First-principles data

According to DFT-PBE, the (11-20) face of trigonal Pb4C3Ge [P3m1] (d_slab = 3.9 Å) has an electron affinity of 4.04 eV. According to DFT-PBEsol, the (100) face of orthorhombic TaVO5 [Pmn21] (d_slab = 5.6 Å) (remark: doubtful: it includes the strain energy of another functional's geometry) has a surface energy γ of 0.63 J/m2. At the PET-OMat-S (machine-learned potential) level, the (10-10) surface of AuCuIn2 [P-3m1] (14.6 Å film) shows a surface energy γ of 0.55 J/m2. According to PBEsol+U, monoclinic HfGeZrTiO8 [P2] (remark: doubtful) has a reciprocal of the direction-averaged inverse hole effective mass of 2.597 m0. At the DFT-PBEsol level, a neutral P self-interstitial in 3C-GaP (32-atom supercell, Ga-rich conditions) (remark: doubtful: it includes the strain energy of another functional's geometry) shows a defect formation enthalpy ΔHf of 4.59 eV. According to DFT-PBEsol, a (10-10) film of NbN (about 10 Å thick) has an electronic DOS in a window of about ±0.2 eV centered on the Fermi energy of 0.502 states/eV per atom. According to DFT-PBE, monoclinic AlInGaAs3 [Cc] has a reciprocal of the direction-averaged inverse hole effective mass of 0.067 m0 and a mixing energy relative to In2GaAs3 and Al2GaAs3 in the Imm2 structure of 3.829 meV/atom. At the DFT-PBEsol level, the (110) face of zinc-blende TiC [F-43m] (d_slab = 8.3 Å) shows a surface energy γ of 2.06 J/m2. When TiC (Fm-3m) is measured, the mean surface energy is 1.19 J/m² (polycrystal). At the SCAN level, an As atom occupying a Si lattice site (site 3 of 6) in monoclinic TaMoPt4Si6 [Pm] (site fraction 1/12) (remark: doubtful: it includes the strain energy of another functional's geometry) shows a substitution energy E_sub of 0.90 eV. At the DFT-r2SCAN level, the (110) face of sylvite (KCl) (d_slab = 6.6 Å) shows an ionization energy of 5.92 eV. In experiments on KCl (Fm-3m), the ionisation energy is 8.6 eV (slow-electron absorption). According to PBE+D3(BJ), an isolated sheet of rhombohedral Bi2Se3 (thickness of 2 layers) has an electron effective mass m* of 0.10 m0. According to PBE+D3(BJ), Sb substituting for S (site 3 of 3) in HfSSe [P3m1] (1 in 12) has a substitution energy E_sub of 3.26 eV.